Calculated properties

CuNiSiSr in P6₃mc, hexagonal, -0.8% uniaxial strain along [11-20] by GGA-PBEsol → volume 18.5 Å³/atom
HgMg₅S₄Te₂ in P3m1, trigonal by WC → volume 26.3 Å³/atom
C₄H₁₀Se in P1, triclinic, +1% biaxial strain in the (010) plane by rVV10 → volume 9.3 Å³/atom
FeCo3Ni3 in P63/m, -3.6% biaxial strain in the (0001) plane by r²SCAN → volume 10.2 Å³/atom
Al₄GeRhSc in P4/mmm, tetragonal by r²SCAN → volume 16.8 Å³/atom
NaLiMgZrSe4 in P2/m by r²SCAN → volume 21.8 Å³/atom
AsIn₄N₂P in Cm, monoclinic by MACE-MPA-0 (machine-learned potential) → volume 21.2 Å³/atom
FeHf₃ in Cmcm, orthorhombic by r²SCAN → volume 19.0 Å³/atom
LaLuAl2O6 in P-3m1, at 10 GPa by PET-OMat-S (machine-learned potential) → volume 11.8 Å³/atom
ordered ZnGeSb₁.₅P₀.₅ in C2, monoclinic by r²SCAN → volume 26.1 Å³/atom
hexagonal zirconium(II) oxide, +1.5% biaxial strain in the (0001) plane by GGA-PBEsol → volume 12.7 Å³/atom; vs measured: unstrained ZrO (Fm-3m): volume 12.33 Å³/atom (diffraction)
antifluorite dimagnesium germanide, +1% uniaxial strain along [001] by r²SCAN → volume 21.5 Å³/atom
ordered PbHf₀.₅Ti₀.₅O₃ in Fm3̄m, cubic by GGA-PBEsol → volume 12.9 Å³/atom
Bi₂Ca₅O₂ in P4/mmm, tetragonal, +3.6% biaxial strain in the (001) plane by PBEsol+D3 → volume 24.4 Å³/atom
C6H16O14 in P-1, at 0.5 GPa by r²SCAN+D3(BJ) → volume 7.1 Å³/atom; vs measured: C6H16O14 (P-1) at ambient pressure: volume 7.50 Å³/atom (295 K, diffraction)
Hg₄S₄SnTe in R3m, rhombohedral by r²SCAN+rVV10 → volume 22.7 Å³/atom
Fe3CoSi4 in R3, +3.6% biaxial strain in the (0001) plane by r²SCAN (remark: doubtful) → volume 11.4 Å³/atom
boron monosulfide in P3̄m1, trigonal by r²SCAN+D3(BJ) → volume 13.8 Å³/atom
cubic antiperovskite Ca3GeO in Pm-3m, at 4 GPa by HSE → volume 19.9 Å³/atom; vs measured: Ca3GeO (Pm-3m) at ambient pressure: volume 21.14 Å³/atom (diffraction)
vanadium(II) selenide in P6₃/mmc, hexagonal, +2.4% biaxial strain in the (10-10) plane by GGA-PBEsol (remark: not the ground state) → volume 16.9 Å³/atom; vs measured: unstrained VSe (P63/mmc): volume 16.59 Å³/atom (diffraction)
C₂MoN₂Nb₃ in P3m1, trigonal by PET-OMat-S (machine-learned potential) → volume 10.9 Å³/atom
Ag₃AsCa₃P₂ in P6̄, hexagonal by r²SCAN → volume 20.4 Å³/atom
Ca5Se2I6 in C2/m by rev-vdW-DF2 → volume 36.8 Å³/atom
MnPt₂Zr in Pmmm, orthorhombic, -0.5% biaxial strain in the (001) plane by GGA-PBEsol (remark: not the ground state) → volume 15.3 Å³/atom